First-principles data

- MgZn$_3$S$_2$Te$_2$ (Pm, monoclinic), neutral antisite Mg on the Zn sublattice (site 1 of 3), 32-site supercell: r²SCAN computed widest gap near the Fermi level 1.298 eV, computed gap between filled and empty levels 1.298 eV
- NaLa$_2$TaO$_6$ (R3, rhombohedral), substitutional S impurity at the O site (site 1 of 2), 1 out of 24: HSE06 (remark: doubtful: the cell isn't fully relaxed) computed widest gap near the Fermi level 5.069 eV, computed gap between filled and empty levels 5.069 eV
- TlO$_4$Br (Pnma, orthorhombic), substitutional Cd impurity at the Tl site, 1 out of 4: TPSS computed widest gap near the Fermi level 1.053 eV, computed gap between filled and empty levels 0.000 eV
- Hg$_3$Zn$_3$SeTe$_5$ (Pm, monoclinic), substitutional Ga impurity at the Hg site (site 3 of 3), 1 out of 6: HSE06 computed widest gap near the Fermi level 0.722 eV, computed gap between filled and empty levels 0.000 eV
- Cu$_7$IrAl$_8$O$_{16}$ (C2/m, monoclinic), close dopant pair: r²SCAN computed widest gap near the Fermi level 0.956 eV, computed gap between filled and empty levels 0.102 eV
- Sb$_4$Te$_3$ (R$\bar{3}$m, rhombohedral), substitutional Se impurity at the Te site (3-fold site), 3.7% Se doping: HSE06 (remark: doubtful) computed widest gap near the Fermi level 0.220 eV, computed gap between filled and empty levels 0.220 eV
- Mo$_3$Te$_4$ (R$\bar{3}$, rhombohedral), substitutional Hf impurity at the Mo site, 1 out of 12: HSE06 (remark: doubtful: the cell isn't fully relaxed) computed widest gap near the Fermi level 0.287 eV, computed gap between filled and empty levels 0.167 eV; vs experiment: undoped Mo3Te4 (hR15, R-3): band gap = 0 eV (a metal, no gap)
- monoclinic Cu2SiS3 (Cc), V substituting for Si, 1 in 6: GGA-PBEsol computed widest gap near the Fermi level 0.365 eV, computed gap between filled and empty levels 0.030 eV; vs experiment: undoped Cu2SiS3 (Cc): band gap = 2.56 eV (powder)